wolframite-type ZnMoO4, (110) facet, d_slab = 10.8 Å by HSE06 -> electron affinity χ 5.2 eV
ZrPd6Ga intermetallic (P4/mmm, #123), Cu-for-Pd substitution (next to 2 Ga, 8 Pd and 2 Zr), sublattice concentration 1/24 by PBEsol -> substitutional energy 0.3 eV
Hf4S3Se3Te2 (Cm) by OFR2 (remark: doubtful) -> average DOS within approximately ±0.4 eV of the Fermi level 0.165 states/eV per atom
MnBiVO5 (manganese bismuth vanadium oxide) (P-1, #2), W-for-vanadium substitution, sublattice concentration 1/4 by EV93 -> total spin moment per cell 1.005 μB, max. atomic spin moment ms 4.461 μB
2H-GaS, Na-for-Ga substitution, sublattice concentration 1/16 by HSE06+D3(BJ) -> calculated largest gap near EF 1.132 eV, calculated energy separation between the highest filled and lowest empty states 1.132 eV; vs measured: undoped GaS (beta, hexagonal layered, P63/mmc): band gap 2.62 eV (single crystal, 10 K, optical transmission)
TiTaMo3 intermetallic (Fmm2, #42), (010) facet, d_slab = 4.5 Å by PET-MAD-S 1.6 (machine-learned potential) -> specific surface energy 2.6 J/m²
CdTiTeO6 (P312, #149), (11-20) facet, d_slab = 10.3 Å by HSE06 -> electron affinity χ 4.9 eV
UB12 (uranium boride) (Fm-3m, #225) by MS-PBEl -> average DOS within approximately ±0.4 eV of the Fermi level 0.326 states/eV per atom
WFe2Al intermetallic (P4/mmm, #123), (110) facet, d_slab = 4.0 Å by BLYP -> average DOS within approximately ±0.2 eV of the Fermi level 1.404 states/eV per atom, spin polarization near EF -18.38 %, max. atomic spin moment ms 1.719 μB
Mg2Ga intermetallic (R32, #155), neutral Mg vacancy (next to 6 Ga and 6 Mg), simulation box of 24 atoms by r2SCAN+D3(BJ)-ATM -> average DOS within approximately ±0.4 eV of the Fermi level 0.374 states/eV per atom
NbWS3Se (P3m1, #156) by LDA -> average DOS within approximately ±0.4 eV of the Fermi level 0.387 states/eV per atom
VNbO4 (vanadium niobium oxide) (C2/c, #15), (010) facet, d_slab = 10.0 Å by HSE12 -> electron affinity χ 4.1 eV
hcp Ag (P63/mmc) by optB88-vdW -> average volume per atom 18 Å3/atom; vs measured: volume 17.81 Å³/atom (diffraction)
MgRuO4 (magnesium ruthenium oxide) (P21/c, #14), (001) facet, d_slab = 5.0 Å by HSE06 (remark: doubtful: this k-mesh is coarse for a metal) -> electron affinity χ 5.1 eV
Ru7Rh5 intermetallic (P-6m2, #187), Au-for-Rh substitution (next to 9 Rh and 3 Ru), dopant: Au, 20% by PBEsol+SOC -> average DOS within approximately ±0.4 eV of the Fermi level 1.014 states/eV per atom
Pd3Cu5 intermetallic (Cmmm, #65), neutral Cu vacancy (site 3 of 3), simulation box of 32 atoms by r2SCAN -> average outward relaxation of the first-neighbor shell around the defect -0.021 Å, largest atomic shift in the host crystal 0.112 Å
IrPTe (Pmn21, #31), (010) facet, d_slab = 9.8 Å by r2SCAN -> specific surface energy 1.3 J/m²
Ba2CuAg3O4 (barium copper silver oxide) (C2/m, #12) by r2SCAN -> E_form -1.4 eV/atom
Sr2TaNO3 (Cmcm) by r2SCAN+D3(BJ) -> E_form -2.8 eV/atom
LaPS (Pnma, #62), Sb-for-P substitution, sublattice concentration 1/8 by PET-OMat-S (machine-learned potential) -> substitutional energy 0.5 eV
SnGe12Si (R3m, #160), neutral Ge vacancy (site 9 of 12), simulation box of 42 atoms by LDA -> calculated energy separation between the highest filled and lowest empty states 0.000 eV
ZrOTe (P4/nmm) by MACE-MPA-0+D3(BJ) (machine-learned potential) (remark: doubtful: it relaxed to a cell whose proportions differ from the given one's by over 8%) -> average volume per atom 18 Å3/atom
RbAmCO5 (P63/mmc), Hf substituting for Am, 1 in 6 by r2SCAN (remark: doubtful) -> average DOS within approximately ±0.4 eV of the Fermi level 0.203 states/eV per atom, spin polarization near EF 97.61 %
MnPdO4 (manganese palladium oxide) (C2/m, #12) by rVV10 (remark: not the ground state) -> max. atomic spin moment ms 2.588 μB
LaZrNi2Ge2 (lanthanum zirconium nickel germanide) (P-3m1, #164), (11-20) facet, d_slab = 6.3 Å by rev-vdW-DF2 -> calculated bandgap 0.0 eV
Sn2NiF6 (tin nickel fluoride) (P-3, #147), 2D sheet, 2L by rVV10 -> electron affinity χ 4.8 eV
Mg4IrPdIn2 (P-6m2), neutral Mg vacancy (next to 3 In, 1 Ir, 4 Mg and 3 Pd), 32-atom cell, from the pure elements by PET-OMat-S (machine-learned potential) -> E_f 0.8 eV
PtPdNi2Si2 (platinum palladium nickel silicide) (P4mm, #99), neutral Pd antisite on the Si site (next to 4 Ni, 4 Pd and 1 Pt), vs. pure elements, 24 atoms/cell by r2SCAN -> E_f 2.9 eV
Mg12Sc (I4/mmm), Zn substituting for Mg (10-fold site), 8.33% Zn by HSE06 -> average DOS within approximately ±0.4 eV of the Fermi level 0.371 states/eV per atom
Sc8SiAs3Te4 (R-3m, #166), I-for-Te substitution (site 1 of 2), sublattice concentration 1/8 by LDA -> average DOS within approximately ±0.4 eV of the Fermi level 0.456 states/eV per atom
La2Ni2Ga intermetallic (C2/c, #15), In-for-Ga substitution, sublattice concentration 1/6 by LDA (remark: doubtful: it includes the strain energy of another functional's geometry) -> substitutional energy 0.3 eV
RhAg2In intermetallic (P4/mmm, #123), neutral In antisite on the Rh site, vs. pure elements, 32 atoms/cell by PET-OMAD-S (machine-learned potential) -> E_f 1.1 eV